VFe2Be (space group Fm-3m) was studied in PBEsol, where its mean atomic volume equals 10.0 Å3/atom.

Fe3CoNi8 (space group P2/m) (+0.75% axial strain in the [001] direction) was studied in PBE, where its mean atomic volume equals 11.1 Å3/atom.

K2BaMgP2O8 (space group P-3m1) was studied in SevenNet-0+D3(BJ) (machine-learned potential), where its mean atomic volume equals 13.3 Å3/atom.

Ga8SeS7 (space group P3m1) (at 1 GPa) was studied in PET-OMAD-S+D3(BJ) (machine-learned potential), where its mean atomic volume equals 20.1 Å3/atom.

Tb2MnCrC4 (space group Pmmn) was studied in PBE, where its mean atomic volume equals 12.1 Å3/atom.

YPb2TaO6 (space group P4/mmm) (under an applied pressure of 12 GPa) was studied in PET-OMat-S (machine-learned potential), where its mean atomic volume equals 14.0 Å3/atom.

Within PBEsol, Cu6GeGa (space group Pmm2) is found to have a mean atomic volume of 12.1 Å3/atom.

Within PET-OMAD-S (machine-learned potential), CdHg2Te3 (space group C2) (+1.5% axial strain in the [100] direction) is found to have a mean atomic volume of 30.3 Å3/atom.

Within PBE, CuGaAsCl (space group Cc) (+0.75% axial strain in the [010] direction) is found to have a mean atomic volume of 24.3 Å3/atom.

Experiment gives unstrained TiFeO3 (R-3) a volume of 10.53 Å³/atom (diffraction). LiNbO3-type TiFeO3 ((0001) in-plane biaxial strain of +1.5%) was studied in PET-OMat-S (machine-learned potential), where its mean atomic volume equals 11.0 Å3/atom.

CuGaAsF (space group I212121) was studied in PBE, where its mean atomic volume equals 21.5 Å3/atom.

Within r²SCAN, K2CuCl4 (space group P4/mmm) (remark: not the ground state) is found to have a mean atomic volume of 29.3 Å3/atom.

Within MACE-MPA-0 (machine-learned potential), Fe3Co2Ni (space group P4/mmm) is found to have a mean atomic volume of 11.7 Å3/atom.

Within PBE, TiWO5 (space group Pmc2_1) ((001) in-plane biaxial strain of -2%) is found to have a mean atomic volume of 16.0 Å3/atom.

Measurements on AuAl2 (Fm-3m) find a volume of 18.00 Å³/atom (diffraction). Within PBEsol, purple gold (AuAl2) is found to have a mean atomic volume of 18.0 Å3/atom.

Within PBEsol, TiPdGe2 (space group Pmn21) is found to have a mean atomic volume of 15.6 Å3/atom.

Within r²SCAN, Mo3Cr3Si2 (space group R32) is found to have a mean atomic volume of 13.0 Å3/atom.

In the lab, unstrained NaZnF3 (Pnma) shows a volume of 11.72 Å³/atom (293 K, diffraction). Within PBEsol, perovskite sodium zinc fluoride ((001) in-plane biaxial strain of -1.5%) is found to have a mean atomic volume of 11.5 Å3/atom.

In experiments on unstrained SbI3Cl8 (P-1), the volume is 31.29 Å³/atom (diffraction). SbI3Cl8 (space group P-1) (-0.5% axial strain in the [100] direction) was studied in PBE+D3(BJ), where its mean atomic volume equals 31.8 Å3/atom.

As measured, GeO2 (P42/mnm) has a volume of 9.21 Å³/atom (diffraction). alpha-cristobalite germanium dioxide was studied in PBE+D3(BJ), where its mean atomic volume equals 14.6 Å3/atom.

Measurements on Ga2O3 (C2/m) find a volume of 10.44 Å³/atom (273 K, diffraction). Within AM05, Ga2O3 (space group R3m) is found to have a mean atomic volume of 10.5 Å3/atom.

Ti3AlN (space group Pm-3m) was studied in SevenNet-l3i5 (machine-learned potential), where its mean atomic volume equals 14.1 Å3/atom.

In experiments on SrRuO3 (Pnma), the volume is 12.08 Å³/atom (diffraction). cubic perovskite SRO was studied in r²SCAN (remark: doubtful), where its mean atomic volume equals 12.3 Å3/atom.

Within PBEsol, ScGa2AlN4 (space group P-42m) ((001) in-plane biaxial strain of +0.5%) is found to have a mean atomic volume of 11.9 Å3/atom.